Zr3W3C5 in Cm by vdW-DF2 (remark: doubtful: it includes the strain energy of another functional's geometry) -> formation energy -0.44 eV/atom
AgCrSeTe in R3m, +3% biaxial strain in the (0001) plane by MACE-MPA-0 (machine-learned potential) -> energy relative to the unstrained cell 10.54 meV/atom, mean in-plane stress, positive in tension 2.014 GPa
SrCa in P4/mmm by PBEsol+U -> volume 46.1 Å³/atom
SnPtS2Se2 in P2/m by PBE+D3(BJ) (remark: without LO-TO splitting) -> highest zone-center phonon frequency 301 cm-1
2H-gallium(II) sulfide, on the lattice of GaSe by PBEsol+D3(BJ) -> calculated band gap 0.92 eV; vs observed: unstrained GaS (beta polytype, hexagonal, P63/mmc): band gap = 2.53 eV (300 K, photomodulated reflectance)
NiB in Cmcm, -0.75% uniaxial strain along [001] by PET-MAD-S 1.6 (machine-learned potential) -> lowest optical phonon at the zone centre (negative if imaginary) 189.7 cm⁻¹
IrPdNi2Si4 in Pm by GGA-PBEsol -> density of states within about 0.2 eV of the Fermi level 0.245 states/eV per atom
SrTi2HfO6 in R32 by SevenNet-0 (machine-learned potential) -> formation energy -2.98 eV/atom
InGa5N4As2 in Cm, +1.5% uniaxial strain along [010] by GGA-PBEsol -> volume 15.3 Å³/atom
rutile (titanium dioxide) by r²SCAN -> lattice constant a 4.597 Å, lattice constant c 2.954 Å, density 4.250 g/cm³, mean distance to the nearest neighbour 1.948 Å; vs observed: a = 4.59 Å (tP6), density = 4.2 g/cm³ (rutile, 293 K)
AuGaCl4 in C2/m by SevenNet-0 (machine-learned potential) (remark: doubtful: it includes the strain energy of another functional's geometry) -> formation energy -0.68 eV/atom
Pt$_{2}$Ni$_{2}$GeSi$_{3}$ in Pm, -1.6% biaxial strain in the (010) plane by GGA-PBEsol -> longest distance from Ni to its first shell of neighbours 2.858 Å, strain normal to the (010) plane 1.920 %
Ta2GaC MAX phase in P63/mmc by GGA-PBE -> volume 14.4 Å³/atom
PbSiGe$_{2}$ in P3m1, -1.6% uniaxial strain along [1-100] by GGA-PBEsol -> energy relative to the unstrained cell 1.839 meV/atom, uniaxial stress, positive in tension -1.311 GPa
Sc$_{3}$AlO$_{6}$ in R3, on the lattice of Ga3AlO6 by GW (G0W0@PBE) -> calculated smallest direct gap 7.195 eV
Cd$_{2}$SnSe$_{2}$Te in Imm2 by GGA-PBEsol -> volume 25.1 Å³/atom
GaTe in P63mc by PBE+D3(BJ) -> volume 29.9 Å³/atom; vs observed: GaTe (C2/m): volume = 29.94 Å³/atom (diffraction)
TiPtS$_{4}$ in P2/m by r²SCAN+rVV10 -> hole mass (harmonic mean over directions) 0.572 m_e
WMoS$_{2}$Se$_{2}$, two-dimensional crystal, +0.8% biaxial strain in its plane by GGA-PBEsol -> mean distance to the nearest neighbour 2.437 Å, height between the outermost atoms 3.349 Å, shortest distance from S to its first shell of neighbours 2.390 Å, longest distance from S to its first shell of neighbours 2.406 Å
ZrTi3V2N6 in Pmm2 by GGA-PBEsol -> lattice constant a 2.991 Å, lattice constant b 4.245 Å, lattice constant c 8.967 Å, density 6.137 g/cm³, mean distance to the nearest neighbour 2.078 Å, shortest distance from N to its first shell of neighbours 2.028 Å
MgCdZn2S4 in Pm by GLLB-SC -> mean electron effective mass 0.22 m_e
W3Cr3Ga2 in Pmm2 by GGA-PBE -> volume 14.1 Å³/atom
InBN2 in R3m, at 1 GPa by GGA-PBEsol -> calculated smallest direct gap 0.856 eV
Eu2InGaO5 in Ima2 by PBE+U -> largest spin moment on one atom 6.730 μB